First-principles data

## tetragonal perovskite BaO₃Ti, -0.8% biaxial strain in the (110) plane
rigid-ion Morse (force field) results
volume per atom: 12.7 Å³ per atom
experiment: unstrained BaO3Ti (P4mm): volume 12.86 Å³/atom (diffraction)

## Ni2GaZn (P63/mmc)
r2SCAN results
volume per atom: 12.7 Å³ per atom

## L10 NiPt (#123)
r2SCAN results
volume per atom: 13.1 Å³ per atom

## BaPdZn₂ (#166), +3.6% biaxial strain in the (0001) plane
PBEsol results
volume per atom: 24.4 Å³ per atom

## elpasolite AgBiBr₆Cs₂, +1% biaxial strain in the (001) plane
PET-OMat-S (machine-learned potential) results
volume per atom: 38.2 Å³ per atom

## Au₃Ti₂ (#12)
EAM (force field) results
volume per atom: 17.8 Å³ per atom

## CaCoGaLa (#216)
mBEEF results
remark: not the ground state
volume per atom: 24.7 Å³ per atom

## Ca₂GaInN₂ (#99), at 9 GPa
PBEsol results
volume per atom: 15.2 Å³ per atom

## 3R-AlCuO₂, +2% uniaxial strain along [0001]
PBEsol results
volume per atom: 10.0 Å³ per atom
experiment: unstrained AlCuO2 (R-3m): volume 10.04 Å³/atom (diffraction)

## AsBeHMg (#156)
MACE-MPA-0 (machine-learned potential) results
volume per atom: 13.0 Å³ per atom

## Ca₂N₂Ru (#139)
r2SCAN results
volume per atom: 16.0 Å³ per atom

## BBaFO₃Zn (#174)
r2SCAN results
volume per atom: 13.6 Å³ per atom
experiment: volume 13.59 Å³/atom (diffraction)

## AgF₆K₂Na (#225)
HSE06 results
volume per atom: 15.8 Å³ per atom

## N₂TaV (#157)
r2SCAN results
volume per atom: 10.3 Å³ per atom

## Al₄GaN₅ (#71), -1.2% biaxial strain in the (001) plane
PET-OMAD-S+D3(BJ) (machine-learned potential) results
volume per atom: 8.2 Å³ per atom

## AlB₂Ga₂Sb₅ (#160)
MACE-MPA-0 (machine-learned potential) results
volume per atom: 24.9 Å³ per atom

## hexagonal FeGe (#191)
HISS results
volume per atom: 15.7 Å³ per atom
experiment: FeGe (P213): volume 12.89 Å³/atom (diffraction)

## AlNbRhRu (#99)
OFR2 results
volume per atom: 14.4 Å³ per atom

## beta-N₄Si₃ (#176), +1% uniaxial strain along [0001]
PBEsol results
volume per atom: 10.5 Å³ per atom
experiment: unstrained N4Si3 (P63/m): volume 10.39 Å³/atom (150 K, diffraction)

## NbSnS2Se2 (P-6m2), at 1.5 GPa
HSE06+D3(BJ) results
volume per atom: 20.0 Å³ per atom

## Ti3ZnAlIn (I4/mmm)
HSE06 results
volume per atom: 16.7 Å³ per atom

## Cl₆In₂PbZn (#146)
PET-MAD-S 1.6 (machine-learned potential) results
volume per atom: 28.5 Å³ per atom

## CsSrH2F (P4/mmm)
HSE06 results
volume per atom: 22.7 Å³ per atom

## Al₂Bi₃Ga₂P (#156)
LDA results
volume per atom: 28.1 Å³ per atom